Computed values

When TiSiC2 [P63mc, hexagonal] is calculated with PBEsol, the mass per unit volume is 3.594 g/cc, the mean nearest-neighbour distance is 1.913 angstrom, the a-axis length is 3.222 angstrom, the c is 10.28 angstrom and the avg. NN distance at the Ti site (4 neighbors) is 2.001 angstrom.
When ordered Ge0.75Si1.25C [Pm, monoclinic] (biaxially strained by +1.2% in the (100) plane) is calculated with r²SCAN, the cell volume per atom is 13.8 Å³/atom.
We ran HSE06 on AlBN2 [P3m1, trigonal] and found that its computed Eg (direct) is 6.606 eV.
When Sr2NbZrO6 [P4/mmm, tetragonal] is calculated with PBEsol, the mass per unit volume is 5.583 g/cc, the mean nearest-neighbour distance is 2.187 angstrom, the a-axis length is 5.763 angstrom, the c is 4.078 angstrom and the avg. NN distance at the Nb site (6 neighbors) is 2.011 angstrom.
We ran PET-MAD-S 1.6 (machine-learned potential) on Mg2InN [Cmcm, orthorhombic] and found that its lowest zone-center optical phonon frequency (negative if imaginary) is 25.77 cm⁻¹.
When CaCd2As2 [P-3m1] (+3% biaxial strain in the (0001) plane) is calculated with LAK, the computed band gap Eg is 0.74 eV.
When an ultrathin sheet of PtSe2 (uniaxially strained in-plane by -0.5%, normal to a shortest lattice vector) is calculated with HSEsol, the valence band maximum below the vacuum level is 6.16 eV.
When ScN [P63/mmc] is calculated with WC, the computed band gap Eg is 0.00 eV. In experiments on ScN (Fm-3m), the band gap is 0.9 eV.
We ran GW (G0W0@LDA) on 1T-HfSe2 (biaxially strained by +0.75% in the (0001) plane) and found that its computed band gap Eg is 0.77 eV. In experiments on HfSe2 (P-3m1), the band gap is 1.13 eV (n-type).
When Hf3Ta2 [P3m1, trigonal] is calculated with r²SCAN, the density of electronic states g(E) within roughly 0.2 eV on either side of the Fermi level is 1.208 states/eV per atom.
When HfSiC2 [R3m] is calculated with PBEsol, the mass per unit volume is 7.380 g/cc, the mean nearest-neighbour distance is 1.963 angstrom, the a-axis length is 3.281 angstrom and the avg. NN distance at the Hf site (4 neighbors) is 2.123 angstrom.
We ran PBEsol on ordered CdS0.5Se0.5 [Pm, monoclinic] and found that its cell volume per atom is 26.5 Å³/atom.
When NaZn2 [P6/mmm, hexagonal] is calculated with PBEsol, the computed band gap Eg is 0.00 eV.
When α-SnSe is calculated with optB88-vdW, the effective mass of electrons is 0.15 m_e.
When MnSn [P213, cubic] (same cell size and shape as MnGe) is calculated with PBEsol, the spin polarization P close to the Fermi level is 4.59 % and the largest atomic spin magnetic moment is 1.703 μ_B.
We ran PBEsol on rock-salt AgF [Fm-3m] and found that its mass per unit volume is 7.255 g/cc, its mean nearest-neighbour distance is 2.440 angstrom, its a-axis length is 4.879 angstrom and its avg. NN distance at the Ag site (6 neighbors) is 2.440 angstrom. Measurements on it find a density of 7.076 g/cm³ (rock salt (B1)) and a = 4.92 Å (cF8).
We ran LDA on MgZn2O3 [Cmc21, orthorhombic] (shear strain of +3% between the [010] and [100] directions) and found that its mean nearest-neighbour distance is 1.946 angstrom, its distance from oxygen to the closest atom in its first coordination shell is 1.943 angstrom and its distance from O to its farthest first-shell neighbor is 1.959 angstrom.
When Sr3AsBi [Pm-3m] (at 3 GPa) is calculated with PBE, the cell volume per atom is 37.3 Å³/atom.
We ran PBEsol on Na6ZnSn2 [C2/m, monoclinic] and found that its cell volume per atom is 27.5 Å³/atom. Measurements on it find a volume of 28.26 Å³/atom (293 K, diffraction).
We ran PBE on Ru11Ni [Pmm2] and found that its density of electronic states g(E) within roughly 0.4 eV on either side of the Fermi level is 0.955 states/eV per atom.
We ran PBEsol on ordered Sn0.25Ge0.5Si0.25O2 [P-1, triclinic] (biaxially strained by +2% in the (001) plane) and found that its strain-induced change in total energy is 9.057 meV per atom and its half-trace of the in-plane stress tensor (compression negative) is 7.197 GPa.
We ran PET-OMat-S (machine-learned potential) on BiGeSbTe4 [I-4m2, tetragonal] and found that its cell volume per atom is 33.5 Å³/atom.
When Cd2BeS2Se [P3m1, trigonal] is calculated with PBE, the effective mass of electrons is 0.14 m_e.
We ran LAK on antifluorite Li2O (+2% equibiaxial strain in (111), other strain components zero) and found that its strain-induced change in total energy is 1.529 meV per atom and its half-trace of the in-plane stress tensor (compression negative) is 3.562 GPa.